{"compound": "ScIrNiIn intermetallic", "space_group": "F-43m", "system": "neutral vacant Ni site (Va_Ni), 32-atom cell, from the pure elements", "method": "DFT (PBEsol)", "defect formation energy [eV]": 0.3}
{"compound": "Sc4InBiN2", "space_group": "P-6m2", "system": "neutral Bi vacancy, 32-atom cell, from the pure elements", "method": "DFT-LDA", "remark": "doubtful: it includes the strain energy of another functional's geometry", "defect formation energy [eV]": 1.4}
{"compound": "Tl5Te2Br", "space_group": "I4/mcm", "system": "Br-site Cl (Cl_Br), 1 in 4", "method": "HSE06 hybrid DFT", "remark": "doubtful: it includes the strain energy of another functional's geometry", "substitution energy [eV]": -0.1}
{"compound": "NbV3O10", "space_group": "Pm", "method": "DFT-LDA", "remark": "doubtful: it includes the strain energy of another functional's geometry", "energy of formation [eV per atom]": -2.7}
{"compound": "Mn4CuAl5", "space_group": "P4/mmm", "method": "HSE06 hybrid DFT", "net moment [μB per atom]": 1.3}
{"compound": "Si6CGe5", "space_group": "C222", "system": "neutral vacant Ge site (Va_Ge) (site 2 of 3), 24-atom cell", "method": "HSE06 hybrid DFT", "calculated gap between filled and empty levels [eV]": 0.000}
{"compound": "ordered LiBaP0.5Sb0.5", "space_group": "P-6m2", "method": "HSE06 hybrid DFT", "calculated widest gap near the Fermi level [eV]": 1.339, "calculated gap between filled and empty levels [eV]": 1.339}
{"compound": "calcium lanthanum silicide (CaLaSi2)", "space_group": "Cmcm", "method": "DFT (PBEsol)", "density of states within about 0.2 eV of the Fermi level [states/eV per atom]": 0.575, "shear modulus (Hill average) [GPa]": 42.64, "Young's modulus (Hill average) [GPa]": 102.9, "Poisson's ratio (Hill average)": 0.206, "longitudinal speed of sound in a polycrystal [km/s]": 5.321, "transverse speed of sound in a polycrystal [km/s]": 3.236}
{"compound": "Cs2P3", "space_group": "Fmmm", "method": "HSE06 hybrid DFT", "volume [Å³ per atom]": 37, "experimental value": "volume = 35.29 Å³/atom (diffraction)"}
{"compound": "La2Pd3PtAgGa3", "space_group": "Cm", "method": "PET-OMat-S (machine-learned potential)", "volume [Å³ per atom]": 20}
{"compound": "ordered Cs0.5Rb0.5Na2As", "space_group": "Pmm2", "method": "DFT (PBEsol)", "remark": "doubtful: the gap is so narrow that the bands may be crossed or inverted", "calculated band gap [eV]": 0.1}
{"compound": "Sn3Ge7Si2", "space_group": "C2", "system": "neutral vacant Ge site (Va_Ge) (site 4 of 6), 36-atom cell, from the pure elements", "method": "r2SCAN meta-GGA", "defect formation energy [eV]": 1.2}